r²SCAN run on Al3Co6NbTi2 in Pmm2, #25 finished: average DOS within approximately ±0.4 eV of the Fermi level = 0.696 states/eV per atom
SOGGA11 run on L10 CoPt in P4/mmm, #123 finished: average DOS within approximately ±0.4 eV of the Fermi level = 1.286 states/eV per atom, spin polarization near the Fermi level = -58.48 %, largest local magnetic moment (spin contribution) = 1.911 μB [experiment: ordered moment 1.7 μB (for Co, on a powder)]
rVV10 run on Pt4Se8Te2Ti in P3m1, #156, neutral selenium antisite on the platinum site (site 3 of 4), 45-atom cell, from the pure elements finished: ΔEf = 1.60 eV
PBEsol run on Ag2LaMg in P63/mmc, #194, indium replacing silver, 1 in 16 finished: substitution energy = -0.29 eV